Simulation summary

ordered InSb₀.₂₅P₀.₇₅ (P4̄3m), (001)-plane biaxial strain: +2.4%
functional: GFN1-xTB (tight binding)
average volume per atom: 28.6 Å^3/atom

SrHg (Pm-3m)
functional: PBEsol
density of states within about 0.2 eV of the Fermi energy: 0.621 states/eV per atom
⟨v_F⟩: 6.390 10⁵ m/s

InGaO₃ (Cm), -1% [010] uniaxial strain
functional: SevenNet-0 (machine-learned potential)
strain energy: 0.677 meV/atom
applied uniaxial stress (σ > 0 for tension): -1.697 GPa

HfSiC₂ (P6₃mc), (0001)-plane biaxial strain: -1.5%
functional: PBEsol
average volume per atom: 12.8 Å^3/atom

GaSbTe3 (R3m), on the lattice of InSbTe3
functional: vdW-DF-C09
theoretical electronic band gap: 0.00 eV

B₂NP (P6̄m2), under an applied pressure of 2 GPa
functional: PBE+D3(BJ)
electron effective mass m*: 0.10 m_0

ordered NbS₀.₇₅Se₁.₂₅ (Cm)
functional: PBE+D3(BJ)
mean distance between the niobium site and the 6 closest atoms: 2.547 angstrom

calcium carbodiimide (R3̄m), (0001)-plane biaxial strain: -0.5%
functional: r2SCAN
average volume per atom: 14.4 Å^3/atom
experiment: unstrained CaCN2 (R-3m): volume 14.54 Å³/atom (diffraction)

ordered Mo₀.₅W₀.₅N (P6̄m2)
functional: PBEsol
D_calc: 12.78 g/cc
average nearest-neighbor distance ⟨d_NN⟩: 2.163 angstrom
a: 2.845 angstrom
lattice constant c: 5.706 angstrom
mean distance between the molybdenum site and the 6 closest atoms: 2.202 angstrom

AlB2N3 (Amm2), at 4 GPa
functional: PBE+D3(BJ)
a: 6.133 angstrom
cell parameter along the b axis: 2.683 angstrom
lattice constant c: 14.39 angstrom
D_calc: 2.541 g/cc
average nearest-neighbor distance ⟨d_NN⟩: 1.540 angstrom
minimum first-shell distance around N: 1.354 angstrom

Hf₅Ga₃ (P6₃/mcm), (0001)-plane biaxial strain: -2.4%
functional: r2SCAN
average volume per atom: 18.7 Å^3/atom
experiment: unstrained Hf5Ga3 (P63/mcm): volume 19.48 Å³/atom (diffraction)

CsCl-type LuAu
functional: PBEsol
density of states within about 0.2 eV of the Fermi energy: 0.482 states/eV per atom
⟨v_F⟩: 7.204 10⁵ m/s

1T-NbTe2 (P-3m1)
functional: PBE+D3(BJ)
incompressibility: 48 GPa

ordered W₀.₇₅Mo₀.₂₅SSe (Pm), +0.75% [010] uniaxial strain
functional: HSE06@PBE
theoretical minimum direct band gap: 1.685 eV

Mo₂Ta₂TiSe₁₀ (P3m1)
functional: RPBE
remark: doubtful: it includes the strain energy of another functional's geometry
formation energy per atom: -0.60 eV atom⁻¹

HfZrSnO₆ (P3m1)
functional: r2SCAN+rVV10
electron effective mass m*: 0.68 m_0

DyNi₁₂Tl₃ (P4/mmm)
functional: PBE
formation energy per atom: 0.11 eV atom⁻¹

tetradymite-type Sb₂SeTe₂, (0001)-plane biaxial strain: -2%
functional: PBE+D3(BJ)
perpendicular strain ε_⊥ along the (0001) normal: 2.147 %

NbLi (Pm-3m)
functional: PET-OMat-S (machine-learned potential)
formation energy per atom: 0.61 eV atom⁻¹

InAlS₃ (Cm)
functional: optB88-vdW
electron effective mass m*: 0.40 m_0

SrEuCuO₄ (I4mm)
functional: LDA
density of states within about 0.2 eV of the Fermi energy: 1.122 states/eV per atom
spin polarisation in the vicinity of the Fermi level: 80.59 %
largest local spin magnetic moment μ_spin: 6.044 Bohr magnetons

ordered MoSTe₀.₅Se₀.₅ (P3m1), +1% [112̄0] uniaxial strain
functional: rev-vdW-DF2
average volume per atom: 20.2 Å^3/atom

ordered Hf₀.₂₅Zr₀.₂₅Ti₀.₅O₂ (I4̄m2)
functional: r2SCAN
formation energy per atom: -3.45 eV atom⁻¹

ordered NaTa₀.₅Nb₀.₅O₃ (R3), biaxially strained by +1.5% in the (0001) plane, cell otherwise fixed
functional: PBE
average nearest-neighbor distance ⟨d_NN⟩: 2.023 angstrom
minimum first-shell distance around Na: 2.424 angstrom
maximum distance from Na to its first-shell neighbors: 2.562 angstrom

AlBN₂ (P3m1), under an applied pressure of 8 GPa
functional: PBE
hole effective mass m_h* harmonically averaged over directions: 0.870 m_0

CdNiSi₂O₆ (C2/c)
functional: PET-OMat-S (machine-learned potential)
average volume per atom: 11.5 Å^3/atom

In₂B₃N₅ (Fmm2)
functional: rev-vdW-DF2
remark: doubtful
hole effective mass m_h* harmonically averaged over directions: 1.070 m_0

Pb4As2O (I4/mmm)
functional: MACE-MPA-0 (machine-learned potential)
formation energy per atom: -0.21 eV atom⁻¹

TaRuO₄ (Cmmm)
functional: PBEsol
density of states within about 0.2 eV of the Fermi energy: 0.583 states/eV per atom
spin polarisation in the vicinity of the Fermi level: -46.07 %
largest local spin magnetic moment μ_spin: 0.715 Bohr magnetons

SrHgPBr (Pmm2)
functional: PBE+D3(BJ)
incompressibility: 24 GPa

ScLiSTe (Pmm2)
functional: r2SCAN
theoretical minimum direct band gap: 0.428 eV

Hf2TaC3 (C2/m), C2/m order with 44% unlike pairs
functional: r2SCAN+rVV10
remark: doubtful: it includes the strain energy of another functional's geometry
formation energy per atom: -1.08 eV atom⁻¹